First-principles data

Compound, Symmetry, Theory, Mean atomic volume [Å³ per atom], measured
LiSc3S4, C2/m, r²SCAN, 17.6, -
In6S7, "P21/m, No. 11", r2SCAN+rVV10, 22.9, volume = 22.86 Å³/atom (diffraction)
Ti3Cu4Ga4, "Immm, No. 71", r²SCAN, 14.2, -
YCu4Si2, "Cmmm, No. 65", r²SCAN, 14.4, -
K2CuP, "Cmcm, No. 63", r²SCAN, 26.0, -
CsBa2Bi2O7, "I4mm, No. 107", r²SCAN, 17.6, -
GdFeO3-type YTiO3, -, r2SCAN+U, 11.6, "volume = 11.47 Å³/atom (127 K, diffraction)"
Ba2CuTeO6, "I4/mmm, No. 139", r2SCAN+U, 13.6, Ba2CuTeO6 (I4/m): volume = 13.50 Å³/atom (diffraction)